DFT results

- VSi2 [I4/mmm], on the lattice of VGe2: LDA density of states within about 0.2 eV of the Fermi energy 0.451 states/eV per atom, average Fermi velocity 4.643 10⁵ m/s
- Al3Pt2 [P-3m1], uniaxial strain ε = -2% along [11-20]: BLYP density of states within about 0.2 eV of the Fermi energy 0.172 states/eV per atom
- AsSb [Fm-3m]: LDA (remark: doubtful: the k-mesh, or the interpolation on it, may be too coarse) density of states within about 0.2 eV of the Fermi energy 0.302 states/eV per atom, average Fermi velocity 7.311 10⁵ m/s
- bcc Sn [Im-3m]: WC density of states within about 0.2 eV of the Fermi energy 0.577 states/eV per atom, average Fermi velocity 14.82 10⁵ m/s
- MgAuY2 [Fm-3m]: rev-vdW-DF2 density of states within about 0.2 eV of the Fermi energy 0.872 states/eV per atom, average Fermi velocity 3.269 10⁵ m/s
- CoLa2 [R-3m], in the La2Rh lattice: LDA density of states within about 0.2 eV of the Fermi energy 1.076 states/eV per atom, average Fermi velocity 3.451 10⁵ m/s
- Sn5Ti3 [Pmmm]: AM05 density of states within about 0.2 eV of the Fermi energy 0.645 states/eV per atom
- CuIr5 [P4/mmm]: EV93 density of states within about 0.2 eV of the Fermi energy 0.963 states/eV per atom
- Ge2Ga2Se5 [P-3m1]: rev-vdW-DF2 density of states within about 0.2 eV of the Fermi energy 0.183 states/eV per atom
- RhPt3 [P4/nmm]: r2SCAN density of states within about 0.2 eV of the Fermi energy 1.595 states/eV per atom
- Cu2Ni7 [C2/m], in the Pd7Cu2 lattice: BEEF-vdW density of states within about 0.2 eV of the Fermi energy 1.875 states/eV per atom, spin polarisation of the electronic states near the Fermi level -79.97 %, maximum spin magnetic moment on a single atom 0.696 μ_B
- Co2Mg [Fd-3m], parallel spin alignment: EV93 density of states within about 0.2 eV of the Fermi energy 1.020 states/eV per atom, spin polarisation of the electronic states near the Fermi level -70.20 %, maximum spin magnetic moment on a single atom 1.583 μ_B
- Li4Pd [Immm]: r2SCAN+SOC density of states within about 0.2 eV of the Fermi energy 0.310 states/eV per atom
- Si2C3 [Imma], on the lattice of Ge2C3: rVV10 density of states within about 0.2 eV of the Fermi energy 0.293 states/eV per atom
- Sn3Ge2 [Cm], +2.4% [100]/[010] shear strain: HSEsol density of states within about 0.2 eV of the Fermi energy 0.370 states/eV per atom
- RhScGe [P-62m], uniaxial strain ε = +0.8% along [11-20]: vdW-DF2 density of states within about 0.2 eV of the Fermi energy 0.426 states/eV per atom
- Rh3Nb [P6_3/mmc]: rVV10 density of states within about 0.2 eV of the Fermi energy 0.726 states/eV per atom
- CoRu7Mo2 [P3m1]: PBEsol density of states within about 0.2 eV of the Fermi energy 0.935 states/eV per atom, spin polarisation of the electronic states near the Fermi level -2.39 %, maximum spin magnetic moment on a single atom 0.508 μ_B
- Zr3MnO [Cmcm]: r2SCAN density of states within about 0.2 eV of the Fermi energy 0.544 states/eV per atom, G_Hill 90.18 GPa, modulus of elasticity (Hill average) 228.4 GPa, polycrystalline Poisson's ratio ν (Hill average) 0.267, polycrystalline longitudinal elastic wave velocity vl 6.322 km/s, polycrystalline transverse sound velocity 3.567 km/s
- CoPtAg2Al4 [P4mm]: HSE03 density of states within about 0.2 eV of the Fermi energy 0.222 states/eV per atom, spin polarisation of the electronic states near the Fermi level -1.92 %, maximum spin magnetic moment on a single atom 1.282 μ_B
- Heusler AlCo2Nb, uniaxial strain ε = -1% along [001]: vdW-DF2 density of states within about 0.2 eV of the Fermi energy 0.297 states/eV per atom, average Fermi velocity 3.493 10⁵ m/s, spin polarisation of the electronic states near the Fermi level 87.48 %, maximum spin magnetic moment on a single atom 1.017 μ_B, strain energy per atom 0.753 meV atom⁻¹, uniaxial stress (+ tensile, − compressive) -1.669 GPa [lab value: unstrained AlCo2Nb (Fm-3m): ordered moment 0.67 μB (for Co)]
- PdSi [P6_3/mmc], at p = 3 GPa: HSE12 density of states within about 0.2 eV of the Fermi energy 0.315 states/eV per atom, average Fermi velocity 10.86 10⁵ m/s
- Co6PdFe2 [C2/m]: r2SCAN density of states within about 0.2 eV of the Fermi energy 0.731 states/eV per atom, spin polarisation of the electronic states near the Fermi level -64.19 %, maximum spin magnetic moment on a single atom 3.007 μ_B
- 3R-Nb2CS2, uniaxial strain ε = -1.6% along [11-20]: r2SCAN+D3(BJ) density of states within about 0.2 eV of the Fermi energy 0.298 states/eV per atom, strain energy per atom 3.406 meV atom⁻¹, uniaxial stress (+ tensile, − compressive) -4.413 GPa